Computed values

formula  symmetry  case  experiment  method  remark  result
Ba3BiO  Pm-3m  Ge substituting for Bi, 1 in 8  -  hybrid DFT (HSE06)  doubtful  electronic density of states near the Fermi level (within about 0.4 eV) 0.533 states/eV per atom
Ca2BiSb  R3m  -  -  PET-OMat-S (machine-learned potential)  -  mean atomic volume 35 Å³ per atom
TaVW4Mo2  P-4m2  neutral Ta-on-V antisite, 32-atom cell  -  DFT (r2SCAN)  -  electronic density of states near the Fermi level (within about 0.4 eV) 0.425 states/eV per atom
Ca2La2Pd2CuAg  Cm  -  -  AM05  doubtful: it includes the strain energy of another functional's geometry  mixing energy relative to CaLaPdCu and CaLaPdAg in the Amm2 structure 2.795 meV/atom
Zr2Sn3S5Se5  P3m1  -  -  r²SCAN+D3(BJ)  -  unit-cell edge length a 3.740 Å; c lattice constant 30.30 Å
CaInAs  P4/nmm  (100)-oriented surface, thickness t = 12.5 Å  -  DFT (PBEsol)  -  electronic density of states near the Fermi level (within about 0.2 eV) 0.300 states/eV per atom
KTaO3  C2/c  (010)-oriented surface, thickness t = 10.6 Å  -  vdW-DF  -  valence band maximum below the vacuum level 5.8 eV
Ca2Al2O5  Ima2  titanium substituting for calcium, sublattice concentration 1/8  -  DFT (r2SCAN)  -  net spin magnetic moment per cell 2 μ_B; largest atomic spin magnetic moment 1.472 μ_B
Ag6Al  R-3  (11-20)-oriented surface, thickness t = 11.3 Å  -  r²SCAN+SOC  -  electronic density of states near the Fermi level (within about 0.2 eV) 0.303 states/eV per atom
ordered HfSe1.5Te0.5  Pm  2D form, thickness of 2 layers  -  HSE06+D3  -  valence band maximum below the vacuum level 5.4 eV
ordered W0.4Mo0.6SSe  Cm  neutral vacancy on the selenium sublattice (site 5 of 5), relative to the pure elements, supercell of 30 atoms  -  HSE06+D3(BJ)  doubtful: it includes the strain energy of another functional's geometry  ΔE_f 3.5 eV
Sr3Mg9Zn2  Immm  -  -  HSE12s  -  electronic density of states near the Fermi level (within about 0.4 eV) 0.505 states/eV per atom
ordered Hf0.6Zr0.4N  Cm  neutral vacancy on the nitrogen sublattice (site 3 of 5), relative to the pure elements, supercell of 30 atoms  -  hybrid DFT (HSE06)  doubtful: it includes the strain energy of another functional's geometry  ΔE_f 3.3 eV
orthorhombic MgSiN2  Pna21  -  band gap 5.6 eV (wurtzite-type superstructure, orthorhombic, powder, X-ray absorption and emission spectroscopy)  M06  -  computed max. energy gap near E_F 6.723 eV; computed highest occupied to lowest unoccupied eigenvalue gap 6.723 eV
β-InSe  P63/mmc  Ir substituting for In, 1 in 16  -  rVV10  doubtful  net spin magnetic moment per cell 0.105 μ_B; largest atomic spin magnetic moment 0.054 μ_B
Cs2RbScAt6  Fm-3m  neutral Sc interstitial, 30-atom cell, from the pure elements  -  DFT (PBEsol)  doubtful  ΔE_f 1.8 eV